formula & space group & case & theory & calculated VBM–CBM gap [eV] & experiment \\
\hline
rhombohedral Ag2 Cl6 Na1 Sc1 & R3, No. 146 & under biaxial strain of +0.75% in the (0001) plane & rev-vdW-DF2 & 2.70 & - \\
B20 PtAl & P2_13, No. 198 & ε_[111] = +2.4%, uniaxial & r²SCAN-L & 0.00 & unstrained PtAl (cubic chiral B20 (FeSi type), P213): band gap = 0 eV (metallic, no gap) \\
monoclinic Ca1 O6 Pb2 Te1 & C2/m, No. 12 & - & mBJ & 3.70 & - \\
delafossite AgInO2 & - & - & hybrid DFT (HSE06) & 1.65 & band gap = 2.0 eV \\
monoclinic Cs2 F4 K1 Tl1 & Cm, No. 8 & - & hybrid DFT (HSE06) & 5.14 & - \\
AlB2-type ZrB2 & P6/mmm & - & SCAN & 0.00 & - \\
HgGaAlS3Se & P1 & -1% biaxial strain in the (010) plane & HISS & 3.00 & - \\
trigonal Ba1 O2 Zn1 & P3_121, No. 152 & ε_[1-100] = -3%, uniaxial & hybrid DFT (HSE06) & 3.93 & - \\
zinc-blende BeTe & - & ε_[110] = -2.25%, uniaxial & CAM-B3LYP & 5.28 & unstrained BeTe (F-43m): band gap = 2.8 eV \\
hexagonal C2 Ti3 V1 & P6_3/mmc, No. 194 & - & HISS & 0.00 & - \\
Al1 Sb1 & - & under biaxial strain of +2% in the (111) plane & HSEsol & 1.37 & unstrained Al1 Sb1 (F-43m): band gap = 1.63 eV (300 K, bulk) \\
orthorhombic O4 Pb3 Zn1 & Pmm2, No. 25 & fixed ZnSn3O4 cell & hybrid DFT (HSE06) & 1.86 & - \\